DFT results

CuPt-ordered GaP$_{0.5}$As$_{0.5}$ in R3m, rhombohedral, +2.4% [0001] uniaxial strain, lateral dimensions fixed
functional: hybrid DFT (HSE06)
calculated band gap E$_{g}$: 1.38 eV
measured: unstrained GaP0.5As0.5 (alloy, F-43m): band gap = 2.05 eV

ordered Hg$_{0.5}$Zn$_{0.5}$Te in P$\bar{4}$m2, tetragonal, -1.5% equibiaxial strain in (110)
functional: DFT (PBE)
atomic volume: 32.6 Å^3/atom

SnSi2C3 in I-4m2, -1.2% biaxial strain in the (001) plane
functional: DFT-LDA
atomic volume: 11.5 Å^3/atom

LaInO$_{3}$ in R$\bar{3}$c, rhombohedral, uniaxial strain ∥ [0001]: +1%
functional: DFT (PBE)
atomic volume: 14.8 Å^3/atom
measured: unstrained LaInO3 (Pnma): volume = 13.97 Å³/atom (295 K, diffraction)

α-GeS, +2% equibiaxial strain in (100)
functional: GW (G0W0 from PBE)
calculated min. direct gap: 1.938 eV
measured: unstrained GeS (Pnma): smallest direct gap = 1.7 eV (single crystal, 20 K, photoreflectance)

rock-salt BaS, +0.5% equibiaxial strain in (001)
functional: DFT (PBEsol)
total (electronic + ionic) dielectric constant: 14.7
measured: unstrained BaS (Fm-3m): static permittivity = 11.3

ZrNb3 in Cmmm, +1.2% biaxial strain in the (001) plane
functional: DFT (PBEsol)
average DOS within approximately ±0.2 eV of the Fermi level: 1.587 states/eV per atom
average electron speed at the Fermi level: 3.556 10⁵ m/s
total energy per atom referenced to zero strain: 0.900 meV atom⁻¹
avg. in-plane stress (+ = tension): 1.000 GPa

MgMnTi$_{4}$O$_{8}$ in F$\bar{4}$3m, cubic
functional: DFT (PBEsol)
formation enthalpy: -2.76 eV atom⁻¹

Ti3Ni3Ga2B in Amm2
functional: DFT-LDA
average DOS within approximately ±0.2 eV of the Fermi level: 0.736 states/eV per atom

full-Heusler TaFe$_{2}$Al
functional: MACE-MPA-0 (machine-learned potential)
formation enthalpy: -0.42 eV atom⁻¹

KEuPd$_{5}$Cu$_{5}$ in Cmm2, orthorhombic, +0.75% equibiaxial strain in (001)
functional: PET-OMat-S (machine-learned potential)
atomic volume: 17.6 Å^3/atom

PbSi$_{4}$CGe$_{4}$ in Imm2, orthorhombic
functional: DFT (r2SCAN)
atomic volume: 20.6 Å^3/atom

Sr2ZrTiO6 in P4/mmm
functional: DFT (PBEsol)
remark: doubtful
harmonic average of the effective mass of holes over crystal directions: 1.259 m_e

VNBr in Cmmm, at 6 GPa
functional: DFT (PBE)
magnetization M: 0.17 Bohr magnetons per atom

Ge2Si3 in C2/m, -1% biaxial strain in the (001) plane
functional: GFN1-xTB (tight binding)
remark: doubtful: the gap is so narrow that the bands may be inverted
m$_{e}$*: 0.33 m_e

AgTaS$_{3}$ in R3c, rhombohedral
functional: DFT (r2SCAN)
lowest zone-centre optic mode frequency (negative when imaginary): 38.08 1/cm

ordered ZrS$_{1.5}$Se$_{0.5}$, two-dimensional structure
functional: DFT (PBE)
E$_{vac}$ − E$_{CBM}$: 5.27 eV

AlB2-type MoB$_{2}$, shear strain of +0.75% between the [0001] and [11$\bar{2}$0] directions
functional: MACE-MPA-0 (machine-learned potential)
lowest zone-centre optic mode frequency (negative when imaginary): 326.2 1/cm

IrAs in P6$_{3}$/mmc, hexagonal
functional: WC
average DOS within approximately ±0.2 eV of the Fermi level: 0.547 states/eV per atom
average electron speed at the Fermi level: 6.842 10⁵ m/s

VTaNbC$_{3}$ in Cm, monoclinic
functional: DFT (r2SCAN)
atomic volume: 10.5 Å^3/atom

SrHfO$_{3}$ in Imma, orthorhombic, -1.5% equibiaxial strain in (001)
functional: WC
m$_{e}$*: 0.56 m_e

ordered LiBr$_{0.75}$Cl$_{0.25}$ in Pm$\bar{3}$m, cubic, shear strain of +2.25% between the [001] and [110] directions
functional: HSE06@PBE
calculated min. direct gap: 6.252 eV

wurtzite AlSb in P6$_{3}$mc, hexagonal
functional: DFT (r2SCAN)
c$_{33}$: 119.2 GPa
c$_{44}$: 25.73 GPa

CdSnSSe in R3m, rhombohedral
functional: SevenNet-l3i5 (machine-learned potential)
G$_{VRH}$: 18.34 GPa
E$_{VRH}$: 49.21 GPa
c$_{11}$: 79.58 GPa
c$_{12}$: 45.56 GPa
c$_{13}$: 39.10 GPa
c$_{33}$: 63.84 GPa

ErNbMo$_{4}$ in F$\bar{4}$3m, cubic, uniaxial strain ∥ [110]: -1%
functional: DFT (PBEsol)
magnetization M: 0.42 Bohr magnetons per atom

D03 Fe$_{3}$Al
functional: TPSS
magnetization M: 1.49 Bohr magnetons per atom
measured: saturation moment per atom = 1.3 μB

Li$_{2}$O in Pn$\bar{3}$m, cubic
functional: HSEsol
calculated band gap E$_{g}$: 4.14 eV
measured: Li2O (Fm-3m): band gap = 8.0 eV

NaLaSn$_{2}$O$_{6}$ in Fm$\bar{3}$m, cubic
functional: MACE-MPA-0+D3(BJ) (machine-learned potential)
atomic volume: 13.2 Å^3/atom

Si$_{8}$C$_{7}$Ge in Pm, monoclinic
functional: PET-OMAD-S (machine-learned potential)
G$_{VRH}$: 140.9 GPa
E$_{VRH}$: 336.8 GPa

rutile-type NiF$_{2}$
functional: DFT (PBEsol)
G$_{VRH}$: 41.45 GPa
E$_{VRH}$: 112.1 GPa
highest spin moment of any atom: 1.560 Bohr magnetons
Poisson's ratio (Hill): 0.352
polycrystalline longitudinal sound velocity: 6.074 km/s
aggregate shear-wave velocity V$_{S}$: 2.901 km/s
measured: shear modulus = 45.9 GPa (rutile, 300 K, Hill average from single-crystal elastic constants, ultrasonic pulse), ordered moment = 2 μB (tetragonal, for Ni, 23 K), Poisson's ratio = 0.331 (rutile, 300 K, Hill average from single-crystal elastic constants, ultrasonic pulse), longitudinal speed of sound = 6.147 km/s (rutile, 300 K, isotropic Hill average from single-crystal elastic constants, ultrasonic pulse), transverse speed of sound = 3.088 km/s (rutile, 300 K, isotropic Hill average from single-crystal elastic constants, ultrasonic pulse)

TiTaC$_{2}$ in R$\bar{3}$m, rhombohedral
functional: DFT (PBEsol)
cell length a: 3.097 Å
length of lattice vector c: 15.11 Å
crystal density: 10.03 g/cm^3
mean nearest-neighbour distance: 2.181 Å

TaMoN in P4/nmm, -1.5% biaxial strain in the (110) plane
functional: MACE-MPA-0 (machine-learned potential)
atomic volume: 12.0 Å^3/atom
measured: unstrained TaMoN (P4/nmm): volume = 12.34 Å³/atom (diffraction)